- Al₄Cu₃CoTa₄ (Amm2): r2SCAN length of lattice vector a 8.018 angstrom, cell parameter along the b axis 5.016 angstrom, c-axis length 8.478 angstrom, ρ_calc 10.53 g/cm^3, mean distance to the closest neighbouring atom 2.536 angstrom, shortest Co–X distance (X in the first shell) 2.378 angstrom
- Eu4Sb2O (I4/mmm), +2.4% biaxial strain in the (001) plane: PBEsol length of lattice vector a 4.880 angstrom, c-axis length 16.27 angstrom, ρ_calc 7.437 g/cm^3, mean distance to the closest neighbouring atom 2.729 angstrom, shortest O–X distance (X in the first shell) 2.440 angstrom, longest center-to-vertex distance in the O coordination polyhedron 2.440 angstrom; vs experiment: unstrained Eu4Sb2O (I4/mmm): a = 4.919, c = 17.124 Å
- AuCs₅O₂Te (P4/mmm), uniaxial [001] strain of +1.5%: HSE06 length of lattice vector a 5.974 angstrom, c-axis length 9.998 angstrom, ρ_calc 4.753 g/cm^3, mean distance to the closest neighbouring atom 2.782 angstrom, shortest Te–X distance (X in the first shell) 4.006 angstrom, longest center-to-vertex distance in the Te coordination polyhedron 4.224 angstrom
- elpasolite SmNaCs₂Cl₆, pressure: 6 GPa: PBEsol length of lattice vector a 10.12 angstrom, ρ_calc 4.177 g/cm^3, mean distance to the closest neighbouring atom 2.717 angstrom, shortest Cl–X distance (X in the first shell) 2.492 angstrom, longest center-to-vertex distance in the Cl coordination polyhedron 2.569 angstrom, relative volume change -16.49 %; vs experiment: SmNaCs2Cl6 (cubic elpasolite, Fm-3m) at ambient pressure: a = 10.834 Å (300 K)
- Au₂Ba (P6/mmm): r2SCAN length of lattice vector a 4.834 angstrom, c-axis length 4.209 angstrom, ρ_calc 10.36 g/cm^3, mean distance to the closest neighbouring atom 3.026 angstrom; vs experiment: a = 4.804, c = 4.119 Å
- CuCsF₃ (P4/mbm): HSE06 length of lattice vector a 6.563 angstrom, c-axis length 3.969 angstrom, ρ_calc 4.923 g/cm^3, mean distance to the closest neighbouring atom 2.128 angstrom
- 2H-InAs, uniaxial [0001] strain of +3%: r2SCAN length of lattice vector a 4.288 angstrom, c-axis length 7.296 angstrom, ρ_calc 5.425 g/cm^3, mean distance to the closest neighbouring atom 2.652 angstrom, shortest As–X distance (X in the first shell) 2.652 angstrom, longest center-to-vertex distance in the As coordination polyhedron 2.695 angstrom; vs experiment: unstrained InAs (phase not stated): density = 5.67 g/cm³ (single crystal, 4 K); unstrained InAs (wurtzite, P63mc): a = 4.274 Å
- Co₂Nb (P6₃/mmc), +1.6% equibiaxial strain in (0001): PBEsol length of lattice vector a 4.787 angstrom, c-axis length 7.560 angstrom, ρ_calc 9.331 g/cm^3, mean distance to the closest neighbouring atom 2.480 angstrom, shortest Co–X distance (X in the first shell) 2.353 angstrom, longest center-to-vertex distance in the Co coordination polyhedron 2.429 angstrom
- ZrMoSi4C6 (Pmm2): PBEsol length of lattice vector a 3.152 angstrom, cell parameter along the b axis 3.174 angstrom, c-axis length 13.92 angstrom, ρ_calc 4.429 g/cm^3, mean distance to the closest neighbouring atom 1.929 angstrom
- ReNb₈ (I4/mmm), pressure: 8 GPa: r2SCAN length of lattice vector a 9.731 angstrom, c-axis length 3.209 angstrom, ρ_calc 10.16 g/cm^3, mean distance to the closest neighbouring atom 2.771 angstrom, shortest Nb–X distance (X in the first shell) 2.753 angstrom, longest center-to-vertex distance in the Nb coordination polyhedron 3.283 angstrom
- Pb₇S₅Se₂ (R3̄m): r2SCAN length of lattice vector a 4.265 angstrom, c-axis length 73.11 angstrom, ρ_calc 7.649 g/cm^3, mean distance to the closest neighbouring atom 3.005 angstrom
- Ni₃Pt₃GeSi₂ (I4̄m2): r2SCAN length of lattice vector a 3.794 angstrom, c-axis length 17.94 angstrom, ρ_calc 11.45 g/cm^3, mean distance to the closest neighbouring atom 2.381 angstrom, shortest Ni–X distance (X in the first shell) 2.349 angstrom, longest center-to-vertex distance in the Ni coordination polyhedron 2.847 angstrom
- Cd₂NaCsSb₂ (P3̄m1), uniaxial [11̄00] strain of +3%: r2SCAN length of lattice vector a 4.981 angstrom, c-axis length 9.430 angstrom, ρ_calc 5.213 g/cm^3, mean distance to the closest neighbouring atom 3.117 angstrom, shortest Cd–X distance (X in the first shell) 2.897 angstrom, longest center-to-vertex distance in the Cd coordination polyhedron 3.323 angstrom
- GaAlS₂Se (Cmc2₁), +0.8% equibiaxial strain in (010): HSE06+D3 length of lattice vector a 3.692 angstrom, cell parameter along the b axis 19.13 angstrom, c-axis length 5.967 angstrom, ρ_calc 3.779 g/cm^3, mean distance to the closest neighbouring atom 2.308 angstrom, shortest Ga–X distance (X in the first shell) 2.228 angstrom
- CeZnIn (P63/mmc), +0.75% biaxial strain in the (11-20) plane: PBEsol length of lattice vector a 4.787 angstrom, c-axis length 6.901 angstrom, ρ_calc 7.816 g/cm^3, mean distance to the closest neighbouring atom 2.912 angstrom, shortest Ce–X distance (X in the first shell) 3.242 angstrom, longest center-to-vertex distance in the Ce coordination polyhedron 3.451 angstrom
- ordered Zr₀.₅Ti₀.₅N (C2), -3% equibiaxial strain in (010): r2SCAN length of lattice vector a 10.52 angstrom, cell parameter along the b axis 6.413 angstrom, c-axis length 5.248 angstrom, ρ_calc 6.646 g/cm^3, mean distance to the closest neighbouring atom 2.119 angstrom, shortest Ti–X distance (X in the first shell) 2.080 angstrom
- Sn₄SiCGe₄ (P1), -1% equibiaxial strain in (001): r2SCAN length of lattice vector a 5.727 angstrom, cell parameter along the b axis 6.919 angstrom, c-axis length 7.092 angstrom, ρ_calc 5.670 g/cm^3, mean distance to the closest neighbouring atom 2.296 angstrom, shortest Ge–X distance (X in the first shell) 2.404 angstrom
- C20H14N2 (P-1), at 3 GPa: HSE06+D3 length of lattice vector a 5.473 angstrom, cell parameter along the b axis 8.262 angstrom, c-axis length 12.76 angstrom, ρ_calc 1.644 g/cm^3, mean distance to the closest neighbouring atom 1.140 angstrom, shortest C–X distance (X in the first shell) 1.078 angstrom; vs experiment: C20H14N2 (P-1): a = 5.75, b = 8.853, c = 13.142 Å (single crystal, 293 K, single-crystal X-ray diffraction, on the paper's own axes)
- cubic perovskite SrSiO₃: HSE06 length of lattice vector a 3.653 angstrom, ρ_calc 5.578 g/cm^3, mean distance to the closest neighbouring atom 1.978 angstrom, shortest Si–X distance (X in the first shell) 1.826 angstrom, longest center-to-vertex distance in the Si coordination polyhedron 1.826 angstrom; vs experiment: SrSiO3 (monoclinic, C2/c): density = 3.65 g/cm³
- SrAg2SiTe4 (I222): r2SCAN length of lattice vector a 7.512 angstrom, cell parameter along the b axis 7.763 angstrom, c-axis length 8.527 angstrom, ρ_calc 5.622 g/cm^3, mean distance to the closest neighbouring atom 2.701 angstrom
- GaFe₄ (I4/m): PBEsol length of lattice vector a 5.542 angstrom, c-axis length 3.793 angstrom, ρ_calc 8.355 g/cm^3, mean distance to the closest neighbouring atom 2.459 angstrom
- CdSnSTe (Cm), at 4.5 GPa: PBEsol length of lattice vector a 13.85 angstrom, cell parameter along the b axis 8.143 angstrom, c-axis length 8.042 angstrom, ρ_calc 6.927 g/cm^3, mean distance to the closest neighbouring atom 2.777 angstrom, shortest S–X distance (X in the first shell) 2.665 angstrom
- Ba4Pt2AuZn (P-6m2), +1.6% biaxial strain in the (11-20) plane: r2SCAN length of lattice vector a 4.708 angstrom, c-axis length 17.03 angstrom, ρ_calc 6.195 g/cm^3, mean distance to the closest neighbouring atom 3.012 angstrom, shortest Au–X distance (X in the first shell) 2.699 angstrom, longest center-to-vertex distance in the Au coordination polyhedron 2.699 angstrom
- SnGeSi10 (P3m1): r2SCAN length of lattice vector a 3.923 angstrom, c-axis length 19.25 angstrom, ρ_calc 3.055 g/cm^3, mean distance to the closest neighbouring atom 2.372 angstrom
- Fe₆OF₁₁ (Amm2): PBE+U length of lattice vector a 3.238 angstrom, cell parameter along the b axis 20.52 angstrom, c-axis length 6.775 angstrom
- Pb₇STe₆ (C2/m), -0.5% equibiaxial strain in (001): r2SCAN length of lattice vector a 15.07 angstrom, cell parameter along the b axis 4.546 angstrom, c-axis length 13.72 angstrom, ρ_calc 7.979 g/cm^3, mean distance to the closest neighbouring atom 3.165 angstrom, shortest S–X distance (X in the first shell) 3.062 angstrom
- ordered W₀.₅Mo₀.₅Te₂ (Amm2): r2SCAN+rVV10 length of lattice vector a 3.558 angstrom, cell parameter along the b axis 14.54 angstrom, c-axis length 6.130 angstrom, ρ_calc 8.274 g/cm^3, mean distance to the closest neighbouring atom 2.723 angstrom
- AlTi₃N (Pm3̄m), +3% equibiaxial strain in (111): r2SCAN length of lattice vector a 4.160 angstrom, ρ_calc 4.268 g/cm^3, mean distance to the closest neighbouring atom 2.241 angstrom, shortest N–X distance (X in the first shell) 2.080 angstrom, longest center-to-vertex distance in the N coordination polyhedron 2.080 angstrom, perpendicular strain ε⊥ along the (111) normal -2.961 %; vs experiment: unstrained AlTi3N (cubic antiperovskite, Pm-3m): a = 4.11 Å
- Ag2Li2TiS4 (I-42m): HSE06 length of lattice vector a 5.917 angstrom, c-axis length 10.95 angstrom, ρ_calc 3.515 g/cm^3, mean distance to the closest neighbouring atom 2.371 angstrom, shortest Ti–X distance (X in the first shell) 2.256 angstrom, longest center-to-vertex distance in the Ti coordination polyhedron 2.256 angstrom
- Cu₂Pt₃Rh₂ (R3m): r2SCAN length of lattice vector a 2.720 angstrom, c-axis length 45.79 angstrom, ρ_calc 15.59 g/cm^3, mean distance to the closest neighbouring atom 2.627 angstrom, shortest Rh–X distance (X in the first shell) 2.602 angstrom, longest center-to-vertex distance in the Rh coordination polyhedron 2.745 angstrom
- CuCNS (P6₃mc), uniaxial [112̄0] strain of -3%: HSE06 length of lattice vector a 3.906 angstrom, c-axis length 10.96 angstrom, ρ_calc 2.855 g/cm^3, mean distance to the closest neighbouring atom 1.475 angstrom, shortest C–X distance (X in the first shell) 1.161 angstrom, longest center-to-vertex distance in the C coordination polyhedron 1.161 angstrom; vs experiment: unstrained CuCNS (P63mc): a = 3.85, c = 10.938 Å; unstrained CuCNS (phase not stated): density = 2843 kg/m³, or 2.843 g/cm³ (298 K)
- InZn₄Cu₅ (P4/mmm), uniaxial [110] strain of -1.6%: r2SCAN length of lattice vector a 2.987 angstrom, c-axis length 14.79 angstrom, ρ_calc 8.734 g/cm^3, mean distance to the closest neighbouring atom 2.541 angstrom, shortest In–X distance (X in the first shell) 2.779 angstrom, longest center-to-vertex distance in the In coordination polyhedron 3.201 angstrom